Computed values

When Ca₃SiO (Imma) (-2% [100] uniaxial strain) is calculated with HSE06, the calculated band gap is 0.55 eV. In the lab, unstrained Ca3SiO (Imma) shows a band gap of 0.87 eV (powder, diffuse reflectance).

We ran vdW-DF2 on MgCoSn₂ (Cmcm) (same cell size and shape as MgIrSn₂) and found that its density of states within about 0.2 eV of the Fermi level is 0.620 states/eV per atom.

When Rh5Al3 (Cmmm) (-1% biaxial strain in the (010) plane) is calculated with HSE12, the density of states within about 0.2 eV of the Fermi level is 0.286 states/eV per atom, the energy relative to the unstrained cell is 3.666 meV/atom and the mean in-plane stress, positive in tension is -4.547 GPa.

When Al₂B₆N₅P₃ (P3m1) (-2% [1-100] uniaxial strain) is calculated with r²SCAN, the lattice constant a is 2.913 Å, the lattice constant c is 19.74 Å, the density is 3.183 g/cm³, the mean distance to the nearest neighbour is 1.695 Å, the shortest distance from B to its first shell of neighbours is 1.557 Å and the longest distance from B to its first shell of neighbours is 1.967 Å.

When Hf₂NbB₆ (P6/mmm) is calculated with r²SCAN, the volume is 9.6 Å³ per atom.

We ran r²SCAN+SOC on Mg₃Pd₄Ga₂ (P-3m1) (+1.2% (0001) biaxial strain) (remark: doubtful) and found that its energy relative to the unstrained cell is 3.289 meV/atom.

We ran revTPSS on SiC (P3m1) and found that its electron effective mass is 0.33 electron masses. In experiments on SiC (phase not stated), the electron mass is 0.6 m_e (mean value).

When IrCuAl₂ (Cmme) (-1.6% [010] uniaxial strain) is calculated with PET-OMat-S (machine-learned potential), the energy relative to the unstrained cell is 3.014 meV/atom and the uniaxial stress, positive in tension is -4.472 GPa.

When Cu₂MnSiS₃Se (Cm) is calculated with GGA-PBEsol, the calculated band gap is 0.32 eV.

When Ti₄C₂PSe (P-6m2) is calculated with r²SCAN, the bulk modulus is 184 GPa.

When GaAl₃BP₅ (R3m) (+1% (10-10) biaxial strain) is calculated with r²SCAN, the hole mass (harmonic mean over directions) is 0.321 m_e, the energy relative to the unstrained cell is 2.328 meV/atom and the mean in-plane stress, positive in tension is 2.011 GPa.

We ran HSE06+BSE on ZnGaF5 (Immm) (+3% uniaxial strain along [100]) and found that its binding energy of the lowest direct exciton is 1.286 eV and its refractive index at 589 nm with excitons is 1.534.